First-principles data

trigonal ZnHg2Be3S6 [No. 156] | PET-OMat-S (machine-learned potential) | volume: 19.1 Å³/atom
orthorhombic Cu4BaSb2 [No. 65] | MS-PBEl | volume: 21.0 Å³/atom
tetragonal MgCl2 [No. 122] | PBEsol (remark: doubtful) | volume: 30.8 Å³/atom; vs experiment: MgCl2 (P-3m1): volume = 22.68 Å³/atom (diffraction)
orthorhombic InCu2Y2 [No. 71] | HISS | volume: 21.4 Å³/atom
tetragonal In2Mn [No. 123] | LDA | volume: 19.9 Å³/atom
orthorhombic Mg4TeS2Se [No. 25] | LAK | volume: 26.3 Å³/atom
RbTlIn2Cl4 [P2/m], +3.6% biaxial strain in the (010) plane | PET-OMAD-S (machine-learned potential) | volume: 33.1 Å³/atom
tetragonal W3Ta [No. 123] | r2SCAN+rVV10 | volume: 16.3 Å³/atom
orthorhombic Ru7Nb [No. 35] | rMS-RPBEl | volume: 14.0 Å³/atom
tetragonal Zn2InZr [No. 119] | rev-vdW-DF2 | volume: 19.0 Å³/atom
tetragonal SnSiGe2 [No. 115], ε_biax = -0.75% in the (001) plane | PBEsol | volume: 24.4 Å³/atom
hexagonal MoSi2C3 [No. 186] | MACE-MPA-0 (machine-learned potential) | volume: 11.2 Å³/atom